Calculated properties

Within PBE+D3(BJ), In3Sn2 (space group Fmmm, orthorhombic) (remark: doubtful: it includes the strain energy of another functional's geometry) is found to have a ΔEf of 0.0 eV atom⁻¹.
Within DFT-PBEsol, AuCu5Sn6 (space group C2/m, monoclinic) (+1% uniaxial deformation along [100]) is found to have a maximum first-shell bond length around gold of 2.812 Å and a mean transverse normal strain of -0.355 %.
Pb2BiTaO6 (space group Pmm2) was studied in rev-vdW-DF2, where its ΔEf equals -1.9 eV atom⁻¹.
orthorhombic barium bromide (space group Pnma, orthorhombic) was studied in HSE06@PBE, where its computed Eg^dir equals 5.337 eV.
zinc silicon phosphide (ZnSiP2) (space group I-42d, tetragonal) (using the ZnGeP2 cell parameters) was studied in DFT (r2SCAN), where its c13 equals 48.00 GPa, its c33 equals 130.8 GPa, its c44 equals 72.04 GPa, its isotropic Poisson ratio (VRH) equals 0.195, its polycrystalline longitudinal sound velocity equals 6.816 km/s and its transverse elastic wave velocity in the polycrystal equals 4.197 km/s.
SnGe2SiO8 (space group Imm2, orthorhombic) was studied in DFT (r2SCAN), where its ΔEf equals -2.0 eV atom⁻¹.
Within DFT-PBE, a free-standing 2D crystal of V2MoO8 is found to have an electron band mass of 0.95 m_e.
PtPdSe4 (space group P21/c, monoclinic) ((001) biaxial strain, ε = +1%) was studied in rev-vdW-DF2 (remark: doubtful), where its elastic strain energy equals 1.881 meV/atom.
Within DFT-PBEsol, rock-salt CrN (space group Fm-3m) (remark: not the ground state) is found to have a D_calc of 6.583 g/cm³, an average nearest-neighbor distance of 2.027 Å, a unit-cell parameter a of 4.053 Å and a mean bond length between the Cr site and its 6 nearest neighbours of 2.027 Å. In the lab, it shows a density of 6.1 g/cm³ (B1, X-ray density) and a = 4.14 Å (fcc metal lattice, 298 K).
WFeCo3Cu3 (space group P-4m2, tetragonal) was studied in DFT-PBEsol, where its computed VBM–CBM gap equals 0.0 eV.
WZ aluminum arsenide was studied in RPBE, where its cell volume per atom equals 24 Å^3/atom. When AlAs (F-43m) is measured, the volume is 22.67 Å³/atom (diffraction).
Mn2TlS2 (space group I4/mmm, tetragonal) was studied in DFT (LDA), where its total magnetic moment per atom equals 0.2 Bohr magnetons per atom.
Within optB88-vdW, Sn2GeSiN4 (space group Pmc21, orthorhombic) is found to have a computed Eg^dir of 1.376 eV.
Within SCAN, sodium hexafluoroscandate (Na3ScF6) (space group Fm-3m, cubic) (using the Na3AlF6 cell parameters) (remark: doubtful: a control may not isolate what it is meant to, or may not be quite as described) is found to have an electron band mass of 0.58 m_e.
Within PET-OMat-S (machine-learned potential), Ag2PbSnSe4 (space group I-4) (+2.25% shear strain between [110] and [001]) is found to have an elastic strain energy of -0.385 meV/atom and a shear stress of -0.066 GPa.
Within DFT (LDA), K3P (space group P63/mmc) (+5.4% shear strain between [1-100] and [0001]) (remark: doubtful) is found to have a harmonic average of the effective mass of holes over crystal directions of 1.507 m_e.
Within DFT-PBE, LiZnB2 (space group P-6m2, hexagonal) (at 2 GPa) is found to have an electronic density of states near the Fermi level (within about 0.2 eV) of 0.149 states/eV per atom and a mean Fermi speed of 10.62 10⁵ m/s.
cadmium gallate spinel was studied in GFN1-xTB (tight binding), where its cell volume per atom equals 12 Å^3/atom.
Within DFT (r2SCAN), GaAlN2 (space group C2/m, monoclinic) is found to have a cell volume per atom of 9 Å^3/atom.
Within PBEsol0, PZT 50/50 (Pb2ZrTiO6) (space group I4mm, tetragonal) ((001) biaxial strain, ε = -1.5%) is found to have a computed VBM–CBM gap of 4.0 eV.
dicalcium nitride (Ca2N) (space group R-3m, rhombohedral) was studied in PBE+D3(BJ), where its unit-cell parameter a equals 3.567 Å, its lattice parameter c equals 18.78 Å, its D_calc equals 2.266 g/cm³ and its average nearest-neighbor distance equals 2.412 Å. Experimentally, it has a = 3.638 Å (anti-CdCl2 type).
Within DFT (LDA), SrBi2 (space group Cmcm) (on the lattice of CaBi2) (remark: doubtful) is found to have an electronic density of states near the Fermi level (within about 0.2 eV) of 0.381 states/eV per atom.
TaSi2 (space group P6/mmm) was studied in DFT (LDA) (remark: doubtful: it includes the strain energy of another functional's geometry), where its structural energy difference relative to the Fddd form equals 470.1 meV/atom.
Within PBE+D3(BJ), t-selenium ((0001) biaxial strain, ε = +1.6%) is found to have a frequency of the lowest Γ-point optical mode (negative values denote imaginary frequencies) of 121.5 cm^-1.
Within DFT-PBEsol, ruthenium disulfide (RuS2) (space group Pa-3, cubic) (using the RuSe2 cell parameters) (remark: without LO-TO splitting) is found to have a highest-frequency Γ mode without LO–TO splitting of 332 cm^-1.
Within vdW-DF-cx, alpha-quartz SiO2 (space group P3121) is found to have a cell volume per atom of 12 Å^3/atom. In the lab, it shows a volume of 12.54 Å³/atom (diffraction).
KSr2AsI2 (space group P-6m2, hexagonal) (using the RbSr2AsI2 cell parameters) was studied in DFT-PBEsol (remark: without LO-TO splitting), where its highest-frequency Γ mode without LO–TO splitting equals 172 cm^-1.
Within DFT-PBEsol, Zn2Ge2C3 (space group R3m) is found to have a unit-cell parameter a of 3.337 Å, a lattice parameter c of 26.37 Å, a D_calc of 6.112 g/cm³ and an average nearest-neighbor distance of 1.982 Å.
NbW3S8 (space group Pmm2, orthorhombic) (using the NbW3Se8 cell parameters) was studied in DFT (r2SCAN), where its electronic density of states near the Fermi level (within about 0.4 eV) equals 0.240 states/eV per atom.
WMoSe4 (space group P-3m1, trigonal) (-1.5% uniaxial deformation along [11-20]) was studied in PBE+D3(BJ), where its cell volume per atom equals 20 Å^3/atom.
Within RPBE, Mo3FeN4 (space group P2/m, monoclinic) (-1.5% uniaxial deformation along [010]) is found to have a total magnetic moment per atom of 0.4 Bohr magnetons per atom.
PdPt3Si4 (space group I4mm, tetragonal) was studied in MACE-MPA-0 (machine-learned potential) (remark: without LO-TO splitting), where its highest-frequency Γ mode without LO–TO splitting equals 363 cm^-1.